{"compound": "(010)-oriented orthorhombic RuCo4Ni surface", "space_group": "Amm2", "system": "5.0 Å thin film", "method": "r2SCAN meta-GGA", "remark": "doubtful", "surface energy γ [J/m²]": 2.4}
{"compound": "(100)-oriented tetragonal VSn2 surface", "space_group": "I4/mcm", "system": "10.0 Å thin film", "method": "r2SCAN meta-GGA", "mean nearest-neighbour distance [angstrom]": 2.718, "extent of the slab's atomic coordinates along the surface normal [angstrom]": 8.908, "min. internuclear distance [angstrom]": 2.634}
{"compound": "cubic Mn4Fe3RuNi4Ga4", "space_group": "P-43m", "method": "DFT (PBEsol)", "electronic density of states near the Fermi level (within about 0.4 eV) [states/eV per atom]": 0.722, "spin polarisation of the electronic states near the Fermi level [%]": 49.64, "largest on-site spin moment [μB]": 2.803, "magnetocrystalline anisotropy energy (positive for an easy axis) [meV/atom]": 0.000, "Ku [MJ/m³]": 0.000, "orbital magnetic moment μL of the most magnetic species [μB]": 0.019}
{"compound": "triclinic MgPb2SnS4", "space_group": "P-1", "system": "neutral native Mg interstitial, cell size N_atoms = 32", "method": "HSE06 hybrid DFT", "theoretical widest gap in the density of states around EF [eV]": 1.029, "theoretical electronic gap between occupied and empty levels [eV]": 0.000}
{"compound": "rhombohedral NaMnCl3 (sodium manganese trichloride)", "space_group": "R-3", "method": "HSE06 hybrid DFT", "cell volume per atom [Å3/atom]": 24, "experimental value": "volume 23.36 Å³/atom (diffraction)"}
{"compound": "delafossite silver aluminate", "space_group": "R-3m", "system": "Ni-for-Al substitution, 1-in-7 replacement", "method": "OFR2", "total spin moment ms of the cell [μB]": 1, "largest on-site spin moment [μB]": 0.870}
{"compound": "(10-10)-oriented hexagonal Zr3Co2PtAl3 surface", "space_group": "P-62m", "system": "6.0 Å thin film", "method": "r2SCAN meta-GGA", "surface energy γ [J/m²]": 2.3}
{"compound": "orthorhombic NaCaVO4", "space_group": "Cmcm", "system": "W-for-vanadium substitution, 1-in-4 replacement", "method": "r2SCAN meta-GGA", "remark": "doubtful: two programs disagree under PBEsol", "ΔE_sub [eV]": 3.0}